MACE-MPA-0 (machine-learned potential) predicts that Sc$_{6}$InGa$_{2}$S$_{3}$ (C2/m) (remark: without LO-TO splitting) has a highest-frequency Γ mode without LO–TO splitting of 335 1/cm. PET-OMAD-S (machine-learned potential) predicts that Y$_{2}$O$_{2}$Te (I4/mmm) (ε$_{biax}$ = +0.8% in the (110) plane) has an E(ε) − E(0) of 1.331 meV/atom and a half-trace of the in-plane stress tensor (compression negative) of 1.349 GPa. DD-r2SCANH gives KScSe2 (P-3m1) a calculated energy gap of 2.88 eV. As measured, unstrained CdSe (P63mc) has a volume of 28.05 Å³/atom (diffraction). AM05 predicts that zinc-blende CdSe (ε_[111] = -2.4%, uniaxial) has a volume per atom of 28.5 Å3/atom.